Computed values

* Si3Ge2Sn (P3m1, no. 156), (11-20) surface, hydrogen-terminated film, 8.1 Å thick: PBEsol E_vac − E_VBM 4.58 eV
* Ga3PAs2 (I-4m2, no. 119), (1 0 0) surface, t_film = 4.0 Å: PBEsol+D3 E_vac − E_VBM 5.26 eV
* RbAuO (I4/mmm, no. 139), (1 1 0) surface, t_film = 14.0 Å: LDA E_vac − E_VBM 3.40 eV
* InAlO3 (R3c, no. 161), (11-20) surface, t_film = 5.2 Å: PBEsol E_vac − E_VBM 6.46 eV
* InGaAlAs3 (P3m1, no. 156), (11-20) surface, t_film = 8.3 Å: PBE E_vac − E_VBM 5.08 eV
* ScInN2 (R-3m, no. 166), (11-20) surface, t_film = 9.9 Å: PBE E_vac − E_VBM 4.25 eV
* AgNO2 (silver nitrite) (Imm2, no. 44), ultrathin sheet, 5-layer-thick film: optB86b-vdW E_vac − E_VBM 6.68 eV
* GaAlP2 (P3m1, no. 156), (11-20) surface, t_film = 9.7 Å: PBEsol E_vac − E_VBM 5.58 eV
* wurtzite-derived zinc silicon nitride, (0 1 0) surface, t_film = 12.6 Å: HSE06@PBE E_vac − E_VBM 7.07 eV
* theta-aluminum oxide (C2/m, no. 12), (1 0 0) surface, t_film = 17.4 Å: PBEsol E_vac − E_VBM 6.83 eV
* GeSiN2O (P21, no. 4), (1 0 0) surface, t_film = 9.7 Å: PBE E_vac − E_VBM 6.74 eV
* Y2ScAlO6, (11-20)-oriented film, approximately 8 Å thick: HSEsol E_vac − E_VBM 7.17 eV
* ZB indium(III) phosphide, (1 1 0) surface, t_film = 6.3 Å: HSE06@PBE E_vac − E_VBM 5.62 eV [measured: ionisation energy = 5.68 eV (single crystal, (110) face, photoelectric threshold)]
* GeSb2Te4 (GST124) (R3m, no. 160), ultrathin sheet, layer number N = 1: r2SCAN+rVV10 (remark: doubtful) E_vac − E_VBM 4.66 eV
* SnGe5 (C2/m, no. 12), (1 1 0) surface, hydrogen-terminated film, 7.9 Å thick: HSEsol E_vac − E_VBM 5.26 eV
* Hg2ZnTe3, (010)-oriented film, film thickness ~13 Å, {110}-oriented with respect to the parent cubic axes: RPBE+D3 E_vac − E_VBM 4.77 eV
* rock-salt potassium chloride, (0 0 1) surface, t_film = 12.5 Å: PBEsol E_vac − E_VBM 6.25 eV [measured: KCl (Fm-3m): ionisation energy = 8.6 eV (slow-electron absorption)]
* Sn2BiNbO6 (R3, no. 146), ultrathin sheet, layer number N = 1: LDA E_vac − E_VBM 5.62 eV
* β-PbO (Pbcm), sheet, 4 layers: HSEsol E_vac − E_VBM 5.39 eV
* beta-PtI2 (P21/c), (001) surface, 6.7 Å film: PBEsol E_vac − E_VBM 5.51 eV
* MoW2S6, neutral S-on-Mo antisite in a sheet, 36-atom cell: rSCAN E_vac − E_VBM 5.56 eV
* LiAg3Cl4 (C2/m), (100) surface, 6.4 Å film: PBE E_vac − E_VBM 5.90 eV
* CsICl2 (caesium dichloroiodide) (R-3m, no. 166), (11-20) surface, t_film = 15.0 Å: PBE+D3(BJ) E_vac − E_VBM 5.65 eV
* Sc2AlN3, (001)-oriented film, approximately 13 Å thick, with Y on the outermost Sc sites: PBE E_vac − E_VBM 1.90 eV